| Crystal | Space group | System | Theory | Remark | Result | lab value |
|---|---|---|---|---|---|---|
| BaSrSn2O4 | P21 | - | DFT (PBE) | doubtful: it includes the strain energy of another functional's geometry | ΔE_mix vs. P21/c BaSnO2 and P21/c SrSnO2 14.34 meV per atom | - |
| La4ZrSi2O12 | R-3 | - | MACE-MPA-0 (machine-learned potential) | doubtful: the cell and its end members may not have kept one structure | ΔE_mix vs. R-3 La4Zr3O12 and R-3 La4Si3O12 13.28 meV per atom | - |
| ordered Ge1.5Si1.5C | P3m1, No. 156 | - | PBE+D3 | - | average DOS within approximately ±0.4 eV of the Fermi level 0.123 states/eV per atom | - |
| Al2 Ge2 La1(11-20) slab | P-3m1, No. 164 | 6.5 Å thick layer | DFT (r2SCAN) | - | calculated band gap 0.00 eV | bulk Al2 Ge2 La1 (P-3m1): band gap = 0 eV (a metal, no gap) |